Calculated properties

At the r2SCAN+D4 level, orthorhombic Mg<sub>4</sub>ZnS<sub>2</sub>Se<sub>3</sub> (Imm2, no. 44) (+1.5% biaxial strain in (001), no Poisson relaxation) shows an E<sub>strain</sub> of 4.003 meV per atom and a mean biaxial stress (tension positive) of 1.740 GPa.

At the DFT (PBEsol) level, CaMo2O5 (P21/m) (+1.5% biaxial strain in the (100) plane) (remark: doubtful: it relaxed to a cell whose proportions differ from the given one's by over 8%; without LO-TO splitting) shows a highest phonon wavenumber at q = 0 (without LO–TO splitting) of 827 1/cm.

At the PBEsol on HSE06 bands + spin-orbit coupling level, orthorhombic Si<sub>2</sub>GeSn (Fmm2, no. 42) (P = 1 GPa) shows a hole mobility μ<sub>h</sub> at room temperature (averaged over directions) of 2109 cm²/Vs.

According to DFT (PBEsol), D022 NbPd3 (I4/mmm) has a mean atomic volume of 15.0 Å³ per atom. Measurements on NbPd3 (I4/mmm) find a volume of 14.90 Å³/atom (diffraction).

According to r2SCAN meta-GGA, orthorhombic Y<sub>2</sub>ScInN<sub>4</sub> (Cmmm, no. 65) (P = 4 GPa) has a frequency of the lowest Γ-point optical mode (negative values denote imaginary frequencies) of 98.90 1/cm.

At the r2SCAN meta-GGA level, trigonal CsGaAsH (P3m1, no. 156) shows a calculated energy gap of 1.29 eV.

According to MACE-MPA-0 (machine-learned potential), Zr3HfCN3 (P4mm) has an elastic stiffness coefficient c<sub>44</sub> of 132.1 GPa, a ν<sub>H</sub> of 0.251, a polycrystalline P-wave velocity of 7.366 km/s, a transverse elastic wave velocity in the polycrystal of 4.245 km/s and a Θ<sub>D</sub> (elastic) of 608.7 K.

At the r2SCAN meta-GGA level, orthorhombic MgCd<sub>2</sub>HgO<sub>4</sub> (Cmmm, no. 65) shows a maximum zone-centre vibrational frequency of the computational cell of 484.4 1/cm.

According to PET-OMat-S (machine-learned potential), rhombohedral Sr<sub>2</sub>Ir<sub>3</sub>Cu (R-3m, no. 166) has an elastic stiffness coefficient c<sub>44</sub> of 44.48 GPa, a ν<sub>H</sub> of 0.304, a polycrystalline P-wave velocity of 4.010 km/s, a transverse elastic wave velocity in the polycrystal of 2.129 km/s and a Θ<sub>D</sub> (elastic) of 265.0 K.

According to SevenNet-l3i5 (machine-learned potential), cubic V<sub>4</sub>GeTe<sub>8</sub> (F-43m, no. 216) (remark: without LO-TO splitting) has a highest phonon wavenumber at q = 0 (without LO–TO splitting) of 245 1/cm.

At the r2SCAN meta-GGA level, tetragonal InAlP<sub>2</sub> (P-4m2, no. 115) (P = 1 GPa) (remark: without LO-TO splitting) shows a highest phonon wavenumber at q = 0 (without LO–TO splitting) of 436 1/cm.

At the HSE06 hybrid DFT level, orthorhombic silver aluminate (shear strain of +1.2% between the [001] and [010] directions) shows a calculated E<sub>g</sub> (direct) of 2.647 eV.